Calculated properties

chalcopyrite copper gallium selenide was studied in vdW-DF2, where its rigidity modulus μ of the isotropic aggregate equals 23.2 GPa, its orientation-averaged Young's modulus equals 59.6 GPa, its ν (polycrystalline) equals 0.284, its C11 equals 65.8 GPa, its C12 equals 36.4 GPa and its C13 equals 36.4 GPa. spinel ZnFe2O4 (Fd-3m) was studied in BLYP (remark: the highest of several), where its ω$_{LO}$(Γ) equals 462 1/cm. Experiment gives Br6 Te1 Tl2 (P4/mnc) an optical gap of 2.06 eV (optical). Within r²SCANh, Br6 Te1 Tl2 (P4/mnc) (on the r2SCAN+rVV10 structure) is found to have a calculated bandgap energy of 2.7 eV. Ba2 Ga1 Se4 (P2$_{1}$/c) was studied in optB88-vdW, where its ΔH$_{f}$ equals -1.5 eV atom⁻¹. La2Ti2O7 (P21) was studied in rVV10, where its ΔH$_{f}$ equals -3.6 eV atom⁻¹. When K2Hg(CN)4 (Fd-3m) is measured, the volume is 23.61 Å³/atom (diffraction). Within LAK, K$_{2}$Hg(CN)$_{4}$ (mercuric potassium cyanide) (Fd-3m) is found to have a V/N of 24 Å3/atom. Within HSE06+D3, 1T-VSe2 (P-3m1) (remark: in its own antiferromagnetic order) is found to have a net magnetic moment μ of 0.0 μB per atom. In experiments on Ca3WO6 (P21/c), a = 5.546, b = 5.809 Å (powder X-ray diffraction, on the paper's own axes). Within vdW-DF-cx, Ca$_{3}$WO$_{6}$ (tricalcium tungstate) (P2$_{1}$/c) is found to have a unit-cell parameter a of 5.509 angstrom, a lattice parameter b of 5.805 angstrom, a lattice parameter c of 9.664 angstrom and an angle between the a and c axes of 124.45 deg. Measurements on Sc2O3 (Ia-3) find a refractive index of 1.9943 (cubic, at 589 nm). Within r²SCAN0, cubic scandium(III) oxide (remark: of the electrons alone, at long wavelengths) is found to have a real part of the refractive index of 1.94 and a birefringence Δn of 0.000. In experiments on Gd1 Ni1 (Cmcm), the formation enthalpy is -60 kJ/mol (298 K, high temperature calorimetry). Within PBEsol, Gd1 Ni1 (Cmcm) is found to have a ΔH$_{f}$ of -0.4 eV atom⁻¹. In experiments on Cs1 Dy1 Te3 Zn1 (Cmcm), the band gap is 2.12 eV (approximate value). Within G₀W₀@HSE06, Cs1 Dy1 Te3 Zn1 (Cmcm) (on the r2SCAN+rVV10 structure) (remark: 4f levels left out) is found to have a calculated bandgap energy of 2.8 eV. Within LDA, filled skutterudite CeFe4P12 (Im-3, cubic) is found to have a ΔH$_{f}$ of -0.8 eV atom⁻¹. When Y2S3 (P21/m) is measured, the formation enthalpy is -1180 kJ/mol (298 K). delta-yttrium sesquisulfide (P2$_{1}$/m) was studied in r²SCANh, where its ΔH$_{f}$ equals -2.4 eV atom⁻¹. Experimentally, SrB4O7 (Pmn21) has a formation enthalpy of -3332.6 kJ/mol (orthorhombic, 298 K). Within PET-OMat (a learned potential that was trained on PBE), at its own relaxed structure and not DFT's, SrB$_{4}$O$_{7}$ (strontium tetraborate) (Pmn2$_{1}$) is found to have a ΔH$_{f}$ of -2.6 eV atom⁻¹. Within BLYP, monoclinic molybdenum(IV) oxide is found to have a net magnetic moment μ of 0.0 μB per atom. In experiments on Nd3 Te4 (I-43d), a = 9.43 Å (Th3P4 type). Nd3 Te4 (I-43d) was studied in revPBE, where its unit-cell parameter a equals 9.618 angstrom. FeV2O4 (Fd-3m) was studied in RPBE, where its C33 equals 205 GPa, its C44 equals 48.6 GPa and its C66 equals 48.6 GPa. In experiments on Ca4Al6WO16 (I-43m), a = 9.29 Å (diffraction). Within LDA, Ca4Al6WO16 (I-43m) is found to have a unit-cell parameter a of 9.263 angstrom. In experiments on GaAs (F-43m), the bulk modulus is 75.5 GPa. zincblende gallium(III) arsenide (F-43m) was studied in r²SCAN0, where its bulk modulus B equals 79 GPa. When HgCl2 (Pnma) is measured, the formation enthalpy is -55 kcal/mol (HgCl2 type, 298 K). HgCl2 (Pnma) was studied in HSE06 (remark: it relaxed far from the starting structure), where its ΔH$_{f}$ equals -0.7 eV atom⁻¹. In experiments on CrSb2 (I4/mcm), the saturation moment per atom is 0.4 μB (saturation moment). Within HSE06, marcasite-type chromium diantimonide (remark: in its own antiferromagnetic order) is found to have a net magnetic moment μ of 0.0 μB per atom. In experiments on CsVO3 (Pbcm), a = 5.393, b = 12.249, c = 5.786 Å (diffraction, on the paper's own axes). Within MS2, CsVO$_{3}$ (caesium metavanadate) (Pbcm) is found to have a unit-cell parameter a of 5.500 angstrom, a lattice parameter b of 12.356 angstrom and a lattice parameter c of 5.781 angstrom. When Mg2Sn (Fm-3m) is measured, the formation enthalpy is -18.3 kcal/mol (298 K). antifluorite dimagnesium stannide was studied in vdW-DF-cx, where its ΔH$_{f}$ equals -0.2 eV atom⁻¹. Experimentally, KH (Fm-3m) has a = 5.708 Å (fcc). Within r²SCAN0, B1 potassium hydride is found to have a unit-cell parameter a of 5.648 angstrom. As measured, MnS (Fm-3m) has a volume of 17.82 Å³/atom (diffraction). Within PBEsol, α-manganese monosulfide (Fm-3m) is found to have a V/N of 16 Å3/atom. As measured, YbP (Fm-3m) has a volume of 21.39 Å³/atom (diffraction). rocksalt ytterbium monophosphide was studied in r²SCAN+D4, where its V/N equals 22 Å3/atom. Measurements on Gd1 Ir2 (Fd-3m) find a volume of 17.93 Å³/atom (diffraction). Within r²SCAN0, Gd1 Ir2 (Fd-3m) is found to have a V/N of 18 Å3/atom. Within rVV10, rock-salt TiN (Fm-3m) is found to have a zone-center TO phonon frequency of 496 1/cm. As measured, As2 K3 S8 Sm1 (C2/c) has a band gap of 2.2 eV (UV/vis/NIR spectroscopy). Within r²SCAN0, As2 K3 S8 Sm1 (C2/c) (on the r2SCAN+rVV10 structure) (remark: 4f levels left out) is found to have a calculated E$_{g}$^dir of 3.81 eV. Experimentally, LaScO3 (Pnma) has a band gap of 6.0 eV (onset of optical conductivity). orthorhombic perovskite lanthanum scandium oxide was studied in RPBE, where its calculated bandgap energy equals 3.9 eV. In experiments on Tl3PS4 (Pnma), the volume is 26.53 Å³/atom (diffraction). Within revPBE, Tl$_{3}$PS$_{4}$ (thallium tetrathiophosphate) (Pnma) (remark: it relaxed far from the starting structure) is found to have a V/N of 34 Å3/atom. Measurements on HgIn2Te4 (I-42m) find a = 6.186, c = 12.37 Å (defect stannite). defect stannite HgIn$_{2}$Te$_{4}$ was studied in PBE0, where its unit-cell parameter a equals 6.255 angstrom and its lattice parameter c equals 12.824 angstrom.